Computed values

Q: What does DFT-PBE give for GaScSb2SeTe5 (Pm)?
A: The calculated band gap is 0.45 eV.

Task: estimate the HSE06+D3(BJ) result for Sc2S2Se (I-4m2).
Answer: calculated band gap 1.27 eV

Task: estimate the GW (G₀W₀@PBE) result for GaAlO3 (R3c).
Answer: calculated band gap 5.74 eV
Experiment gives GaAlO3 (alloy, R-3c) a band gap of 6.45 eV (film, XPS energy-loss onset).

Task: estimate the DFT-PBEsol result for a HfMoSi(100) slab (Pnma) (film 3.5 angstroms in thickness).
Answer: calculated band gap 0.00 eV

Q: What does DFT-r2SCAN give for Ta2Mo8Ge3Si3 (C2)?
A: The calculated band gap is 0.00 eV.

Task: estimate the DFT-HSE06 result for BaSrHf2O6 (P4/mmm).
Answer: calculated band gap 5.13 eV

Q: What does PBE+D3(BJ) give for a zinc-blende gallium phosphide(110) slab (F-43m) (film 7.7 angstroms in thickness)?
A: The calculated band gap is 1.26 eV.
In the lab, bulk GaP (zincblende, F-43m) shows a band gap of 2.25 eV (300 K).

Task: estimate the DFT-r2SCAN result for bismuth chloride (Pm-3m).
Answer: calculated band gap 1.50 eV

Task: estimate the PBE+D2 result for marcasite-type ruthenium diphosphide (Pnnm).
Answer: calculated band gap 0.48 eV
As measured, it has a band gap of 0.8 eV (298 K, handbook value).

Q: What does DFT-r2SCAN give for a Ta3GeSi5(001) slab (C2) (film 19.9 angstroms in thickness)?
A: The calculated band gap is 0.00 eV.

Q: What does DFT-r2SCAN give for a 2D sheet of GeSb2Se2Te2 (R3m) (2 monolayers)?
A: The calculated band gap is 0.15 eV.

Task: estimate the LAK result for zinc-blende aluminum arsenide (F-43m).
Answer: calculated band gap 2.19 eV
Measurements on it find a band gap of 2.16 eV.